Computed values

At the r2SCAN+U level, Mg3V5O8 (C222) shows a site magnetic moment (max.) of 2.20 μ_B, a saturation magnetic polarisation Js of 0.22 T and a min(E_non-FM) − EFM of -250.1 meV per magnetic atom.

According to r2SCAN+rVV10, Ag2EuSiSe4 (I222, orthorhombic) (remark: the magnetic order is undecided) has a site magnetic moment (max.) of 6.91 μ_B, a saturation magnetic polarisation Js of 0.00 T and a min(E_non-FM) − EFM of -1 meV per magnetic atom.

According to r2SCAN meta-GGA, CuMnTe2 (Pca2_1, orthorhombic) has a site magnetic moment (max.) of 4.20 μ_B, a saturation magnetic polarisation Js of 0.42 T, a Fermi-level spin polarization magnitude of 100 % and a min(E_non-FM) − EFM of 61 meV per magnetic atom.

According to r2SCAN+rVV10, GdNiZnGa2Al (Cmcm, orthorhombic) has a site magnetic moment (max.) of 7.10 μ_B, a saturation magnetic polarisation Js of 0.00 T, a Fermi-level spin polarization magnitude of 0.0 % and a min(E_non-FM) − EFM of -14 meV per magnetic atom.

In experiments on KMnCl3 (orthorhombic, Pnma), the ordered moment is 3.78 μB (for Mn, 1.4 K). According to r2SCAN+rVV10, potassium manganese chloride (Imma, orthorhombic) has a site magnetic moment (max.) of 4.37 μ_B, a saturation magnetic polarisation Js of 0.00 T and a min(E_non-FM) − EFM of -69 meV per magnetic atom.

At the r2SCAN meta-GGA level, Fe3CoB2 (Cmmm, orthorhombic) shows a site magnetic moment (max.) of 2.44 μ_B, a saturation magnetic polarisation Js of 1.79 T, a Fermi-level spin polarization magnitude of 62 % and a min(E_non-FM) − EFM of 81.1 meV per magnetic atom.

At the r2SCAN meta-GGA level, Ba2Cr3CoAs4 (C2/m, monoclinic) shows a site magnetic moment (max.) of 3.43 μ_B, a saturation magnetic polarisation Js of 0.00 T, a Fermi-level spin polarization magnitude of 0.0 % and a min(E_non-FM) − EFM of -29 meV per magnetic atom.

According to r2SCAN+rVV10, ScNi2B2 (I4/mmm) (remark: the magnetic order is undecided) has a site magnetic moment (max.) of 0.11 μ_B, a saturation magnetic polarisation Js of 0.06 T, a Fermi-level spin polarization magnitude of 13 % and a min(E_non-FM) − EFM of 1 meV per magnetic atom.

At the r2SCAN meta-GGA level, CeScPt4 (F-43m, cubic) shows a site magnetic moment (max.) of 0.84 μ_B and a Fermi-level spin polarization magnitude of 0.0 %.

According to r2SCAN meta-GGA, GdURu6C2 (Fm-3m) has a site magnetic moment (max.) of 7.02 μ_B, a saturation magnetic polarisation Js of 0.64 T, a Fermi-level spin polarization magnitude of 42 % and a min(E_non-FM) − EFM of 7 meV per magnetic atom.

At the r2SCAN meta-GGA level, Co2Ni (Pnma, orthorhombic) shows a site magnetic moment (max.) of 2.01 μ_B, a saturation magnetic polarisation Js of 1.59 T, a Fermi-level spin polarization magnitude of 68 % and a min(E_non-FM) − EFM of 135 meV per magnetic atom.

According to r2SCAN meta-GGA, GdNiSb (F-43m) has a site magnetic moment (max.) of 7.04 μ_B, a saturation magnetic polarisation Js of 0.00 T and a min(E_non-FM) − EFM of -4.4 meV per magnetic atom.

Measurements on FeO (Fm-3m) find an ordered moment of 4.03 μB (for Fe, for the composition Fe₀.₉₉O, at 8 K, by neutron diffraction, on a powder). At the r2SCAN+U level, iron(II) oxide (P3_121, trigonal) shows a site magnetic moment (max.) of 3.37 μ_B, a saturation magnetic polarisation Js of 0.00 T and a min(E_non-FM) − EFM of -42 meV per magnetic atom.

At the r2SCAN+U level, Tl2MnF6 (P4/nmm, tetragonal) shows a site magnetic moment (max.) of 4.12 μ_B, a saturation magnetic polarisation Js of 0.00 T and a min(E_non-FM) − EFM of -28.3 meV per magnetic atom.

At the GGA-PBE level, GdPdAl (P-62m, hexagonal) shows a site magnetic moment (max.) of 6.99 μ_B, a saturation magnetic polarisation Js of 0.00 T, a Fermi-level spin polarization magnitude of 0.0 % and a min(E_non-FM) − EFM of -3 meV per magnetic atom.

At the HSE06 hybrid DFT level, GdAlWO6 (P-31c) shows a site magnetic moment (max.) of 6.89 μ_B, a saturation magnetic polarisation Js of 0.75 T and a min(E_non-FM) − EFM of 0.0 meV per magnetic atom.

Measurements on NaCrTe2 (P-3m1) find a saturation moment per atom of 0.65 μB (single crystal, in a saturating field, 2 K, SQUID magnetometry). At the r2SCAN+rVV10 level, NaCrTe2 (P-3m1, trigonal) (remark: the magnetic order is undecided) shows a site magnetic moment (max.) of 3.19 μ_B, a saturation magnetic polarisation Js of 0.00 T and a min(E_non-FM) − EFM of -1 meV per magnetic atom.

Experimentally, Ru2FeSi (Fm-3m) has an ordered moment of 3.7 μB (Heusler, L21/B2, for Fe, 4.2 K). According to GGA-PBE, Heusler Ru2FeSi has a site magnetic moment (max.) of 2.96 μ_B, a saturation magnetic polarisation Js of 0.88 T, a Fermi-level spin polarization magnitude of 70 % and a min(E_non-FM) − EFM of 51 meV per magnetic atom.

At the r2SCAN meta-GGA level, tetragonal chromium monoboride (I4_1/amd, tetragonal) shows a site magnetic moment (max.) of 0.45 μ_B, a saturation magnetic polarisation Js of 0.00 T, a Fermi-level spin polarization magnitude of 0.0 % and a min(E_non-FM) − EFM of -2 meV per magnetic atom.

According to r2SCAN+rVV10, K4W2OCl10 (I4/mmm) has a site magnetic moment (max.) of 0.76 μ_B, a saturation magnetic polarisation Js of 0.00 T and a min(E_non-FM) − EFM of -8 meV per magnetic atom.

At the r2SCAN+U level, BaNd2NiO5 (Immm) (remark: 4f moments left out) shows a site magnetic moment (max.) of 1.62 μ_B, a saturation magnetic polarisation Js of 0.00 T and a min(E_non-FM) − EFM of -52 meV per magnetic atom.

At the r2SCAN+rVV10 level, Eu(OH)Cl (P6_3mc, hexagonal) shows a site magnetic moment (max.) of 6.71 μ_B, a saturation magnetic polarisation Js of 1.16 T and a min(E_non-FM) − EFM of 2 meV per magnetic atom.

At the r2SCAN meta-GGA level, CdCo2Mn3O8 (C2/m) shows a site magnetic moment (max.) of 3.25 μ_B, a saturation magnetic polarisation Js of 0.38 T and a min(E_non-FM) − EFM of -96 meV per magnetic atom.

At the r2SCAN+U level, K3FeF6 (P21/c) (remark: the magnetic order is undecided) shows a site magnetic moment (max.) of 4.10 μ_B, a saturation magnetic polarisation Js of 0.35 T and a min(E_non-FM) − EFM of 0.0 meV per magnetic atom.

At the r2SCAN+U level, TlFeCr2O8 (C2/m) shows a site magnetic moment (max.) of 3.98 μ_B, a saturation magnetic polarisation Js of 0.00 T and a min(E_non-FM) − EFM of -6 meV per magnetic atom.

According to r2SCAN meta-GGA, Tc3Fe (P63/mmc) has a site magnetic moment (max.) of 2.54 μ_B, a saturation magnetic polarisation Js of 0.38 T, a Fermi-level spin polarization magnitude of 49 % and a min(E_non-FM) − EFM of 52 meV per magnetic atom.

According to r2SCAN+U, Cu2TiF8 (P-1, triclinic) has a site magnetic moment (max.) of 0.75 μ_B, a saturation magnetic polarisation Js of 0.00 T and a min(E_non-FM) − EFM of -176.1 meV per magnetic atom.

According to r2SCAN meta-GGA, Cr2AgC (P-6m2) has a site magnetic moment (max.) of 3.83 μ_B, a saturation magnetic polarisation Js of 0.00 T, a Fermi-level spin polarization magnitude of 0.0 % and a min(E_non-FM) − EFM of -102 meV per magnetic atom.

According to r2SCAN meta-GGA, Na2CrMoS4 (P2/m, monoclinic) has a site magnetic moment (max.) of 2.77 μ_B, a saturation magnetic polarisation Js of 0.00 T and a min(E_non-FM) − EFM of -52 meV per magnetic atom.

According to GGA-PBE, EuNi2B6 (Cmmm, orthorhombic) has a site magnetic moment (max.) of 6.38 μ_B, a saturation magnetic polarisation Js of 0.87 T, a Fermi-level spin polarization magnitude of 49 % and a min(E_non-FM) − EFM of 2 meV per magnetic atom.

Measurements on CeAlSi (I41md) find an ordered moment of 1.2 μB (single crystal, for Ce, 1.4 K, single-crystal neutron diffraction). At the GGA-PBE level, CeAlSi (I4_1md, tetragonal) shows a site magnetic moment (max.) of 0.77 μ_B, a saturation magnetic polarisation Js of 0.17 T, a Fermi-level spin polarization magnitude of 82 % and a min(E_non-FM) − EFM of 9 meV per magnetic atom.

At the r2SCAN+U+rVV10 level, Tl2CoI4 (P2_1/m, monoclinic) shows a site magnetic moment (max.) of 2.57 μ_B, a saturation magnetic polarisation Js of 0.00 T and a min(E_non-FM) − EFM of -3 meV per magnetic atom.